Calculated properties

Formula & Space group & Functional & Remark & Result & experimental value \\
\hline
ordered LiBr$_{0.8}$Cl$_{0.2}$ & P3m1 & r²SCAN & - & average Bader volume of Li 3.8 Å³; average Bader volume of Br 45.1 Å³; average Bader volume of Cl 39.7 Å³ & - \\
Gd7Rh3 & P63mc & r²SCAN & - & EFG V$_{zz}$ (Rh) 8.81 ×10²¹ V/m²; Rh-site field-gradient asymmetry parameter 0.65 & - \\
C$_{12}$H$_{20}$CoN$_{10}$O$_6$ & P$\bar{1}$ & r²SCAN+rVV10 & - & magnetic moment 0.06 μB/atom & - \\
CsLiSi$_2$O$_5$ & P2$_1$ & r²SCAN & - & hole mass along the b-axis 13 m_0; m$_h$ at 7° to the (100) plane normal 20 m_0; hole effective mass m$_h$* at 7° from [001] 33 m_0 & - \\
LaAlO3 & P-1 & r²SCAN & - & shear modulus 46.2 GPa; elastic modulus 122 GPa; Poisson coefficient 0.32; ρ$_{calc}$ 5.10 g/cm^3; bulk modulus 105 GPa; universal anisotropy 0.81 & LaAlO3 (R-3c): bulk modulus = 195.8 GPa (average of Carpenter et al.'s measured elastic constants); LaAlO3 (pseudocubic perovskite, R-3c): density = 6.51 g/cm³ (single crystal, 298 K) \\
Ba$_2$Zn$_3$In$_4$Al intermetallic & P$\bar{4}$m2 & r²SCAN & - & interband ε$_2$ at 3 eV 15; interband ε$_2$ at 5 eV 4.6 & - \\
Ge$_2$O$_3$F$_2$ & P$\bar{1}$ & r²SCAN & - & electron occupation of the 2p subshell per fluorine atom 5.6; occupied F 2p band center relative to the valence band maximum -4.59 eV & - \\
ThOs$_2$ intermetallic & Fd$\bar{3}$m & r²SCAN & - & EFG V$_{zz}$ (Th) 0.00 ×10²¹ V/m² & - \\
SrZnAs2O7 & P21/c & r²SCAN & - & B/G 1.85; longitudinal sound velocity 4.85 km/s; shear sound velocity 2.72 km/s; mean sound speed 3.03 km/s; Debye temperature 376 K; minimum phonon thermal conductivity 1.0 W/m·K & - \\
Ba2LaGaSe5 & Cmc21 & r²SCAN+rVV10 & - & average Bader volume of Ba 27.1 Å³; average Bader volume of La 22.0 Å³; average Bader volume of Ga 15.1 Å³; average Bader volume of Se 36.4 Å³ & - \\
Sr$_2$IrPt$_3$Ga$_4$ intermetallic & P$\bar{4}$m2 & r²SCAN & - & interband ε$_2$ at 3 eV 7.6; interband ε$_2$ at 5 eV 4.8 & - \\
FeNi$_{12}$Ga$_3$ intermetallic & P4/mmm & r²SCAN & - & bulk resistivity times mean free path along the axis where the product is largest 19.8 ×10⁻¹⁶ Ω m²; spin polarisation of the current 39 % & - \\
Ba$_5$Mg$_4$Ag intermetallic & P4/mmm & r²SCAN & - & EFG V$_{zz}$ (Ag) -2.55 ×10²¹ V/m²; Ag-site field-gradient asymmetry parameter 0.00 & - \\
LiCeCl$_5$ (lithium cerium chloride) & C2/c & r²SCAN with spin–orbit coupling & - & valence-band spin splitting 0.00 meV; VB spin-splitting coefficient α 0.00 eV Å; conduction-band spin splitting 0.00 meV; CB spin-splitting coefficient α 0.00 eV Å & - \\
FrNiBr$_3$ (francium nickel bromide) & P6$_3$/mmc & r²SCAN+U+rVV10 & - & energy offset ΔE to the next same-spin valence band 0.00 eV & - \\
CeSc$_2$WO$_8$ (cerium scandium tungsten oxide) & Cmmm & r²SCAN & - & m$_e$* (DOS) 32 m_0; conduction band effective density of states N$_c$ at room temperature 4.4e+21 cm^-3; CB1–CB2 separation 0.00 eV; hole effective mass m$_h$* 1.2 m_0; m$_{dh}$* 2.4 m_0; effective density of states at the valence band edge at room temperature 9.5e+19 cm^-3 & - \\
NaOsF$_6$ (sodium osmium fluoride) & Fm$\bar{3}$m & r²SCAN & - & cohesive energy E$_c$ including the spin-orbit interaction 4.12 eV atom⁻¹ & - \\
KAgPu$_2$S$_4$ (potassium silver plutonium sulfide) & Cmcm & r²SCAN shifted to the HSE06 gap & - & calculated E$_{onset}$ − E$_g$ 0.02 eV; direct-transition absorption onset at α = 10 × 10⁴ cm⁻¹ 1.93 eV; direct contribution to the absorption coefficient at 589 nm 7.8 per μm; ideal solar cell efficiency for a 0.5 μm thick absorber with direct absorption only 27.1 % & - \\
KEr(SeO4)2 & P-3 & HSE06 & 4f levels left out & calculated VBM–CBM gap 6.05 eV & - \\
Sc$_6$AuGa$_3$ intermetallic & P2$_1$/m & r²SCAN & - & electron occupation of the 3d subshell per scandium atom 1.9; scandium 3d band centre (filled states only, Fermi level at zero) -1.60 eV; electron occupation of the 5d subshell per gold atom 9.5; gold 5d band centre (filled states only, Fermi level at zero) -5.37 eV; electron occupation of the 4s subshell per gallium atom 1.3; gallium 4s band centre (filled states only, Fermi level at zero) -6.46 eV & - \\
La$_2$Al$_3$ intermetallic & Cmce & r²SCAN & - & volume-normalized absorption cross section of a small nanosphere in water (400–700 nm) 16 μm²/μm³; volume-normalized absorption cross section of a small nanosphere in water (700–1350 nm) 4.7 μm²/μm³ & - \\
Ta$_2$VIr intermetallic & Fm$\bar{3}$m & r²SCAN & - & electron occupation of the 5d subshell per tantalum atom 4.0; tantalum 5d band centre (filled states only, Fermi level at zero) -3.01 eV; electron occupation of the 3d subshell per vanadium atom 4.1; vanadium 3d band centre (filled states only, Fermi level at zero) -1.40 eV; electron occupation of the 5d subshell per iridium atom 7.7; iridium 5d band centre (filled states only, Fermi level at zero) -4.50 eV & - \\
CoNi$_3$Cu intermetallic & R3m & r²SCAN & - & Fermi-level density of states 0.89 per eV per atom & - \\
Ca$_2$NiPt$_3$Ga$_4$ intermetallic & P$\bar{4}$m2 & r²SCAN & - & calculated E$_g$ (with SOC) 0.00 eV & - \\